NaNb2S4 (P2/m, no. 10) / LDA / enthalpy of formation: -1.21 eV/atom
Cs3BeIBr4 (I4/mcm, no. 140) / r2SCAN+rVV10 / enthalpy of formation: -1.75 eV/atom
TiReC2 (P63/mmc, no. 194) / r2SCAN / enthalpy of formation: -0.32 eV/atom
scheelite-type NaTcO4 / rev-vdW-DF2 / enthalpy of formation: -1.76 eV/atom
SrPt3P (P4/nmm, no. 129) / r2SCAN+rVV10 / enthalpy of formation: -0.92 eV/atom
CaNH (I4mm, no. 107) / r2SCAN+rVV10 / enthalpy of formation: -0.93 eV/atom
Ra3Pd2Hg4 (P-62m, no. 189) / r2SCAN / enthalpy of formation: -0.50 eV/atom
ScMnPd6 (Fm-3m, no. 225) / PBE / enthalpy of formation: -0.52 eV/atom
RbNaHfF6 (Pna21) / r2SCAN / enthalpy of formation: -3.68 eV/atom
KNi3InS2 (R-3m, no. 166) / r2SCAN / enthalpy of formation: -0.57 eV/atom
V3N2 (R-3m) / r2SCAN / enthalpy of formation: -1.08 eV/atom
YBr3 (P63/m, no. 176) / r2SCAN+rVV10 / enthalpy of formation: -2.10 eV/atom [experimental value: YBr3 (R-3): formation enthalpy = -845.6 kJ/mol, or -2.191 eV/atom (298 K, solution calorimetry in 4 N HX)]
Ba3PbS (Pm-3m, no. 221) / r2SCAN / enthalpy of formation: -1.26 eV/atom
TlCl3 (C2/m, no. 12) / r2SCAN+rVV10 / enthalpy of formation: -0.94 eV/atom [experimental value: formation enthalpy = -315 kJ/mol (monoclinic, 298 K)]
Cs2PdAt6 (I4/mmm, no. 139) / r2SCAN+rVV10 / enthalpy of formation: -0.79 eV/atom
Sc3H2CO (R3m, no. 160) / PBE / enthalpy of formation: -1.34 eV/atom
SnF3 (Fm-3m, no. 225) / r2SCAN / enthalpy of formation: -2.57 eV/atom
BeP2O4F4 (C2, no. 5) / PBE0 / enthalpy of formation: -2.70 eV/atom
Lu4Nb3VO16 (C2, no. 5) / r2SCAN+rVV10 / enthalpy of formation: -3.43 eV/atom
perovskite RbCaH3 / r2SCAN+rVV10 / enthalpy of formation: -0.52 eV/atom
CeRhSb (P63mc, no. 186) / r2SCAN / enthalpy of formation: -1.04 eV/atom
SbSBr (Pnma, no. 62) / HSE06+D3 / enthalpy of formation: -0.49 eV/atom
AuSeBr (P21/c, no. 14) / rev-vdW-DF2 / enthalpy of formation: -0.11 eV/atom
BaTh3P4 (Pm-3m, no. 221) / PBEsol / enthalpy of formation: -1.34 eV/atom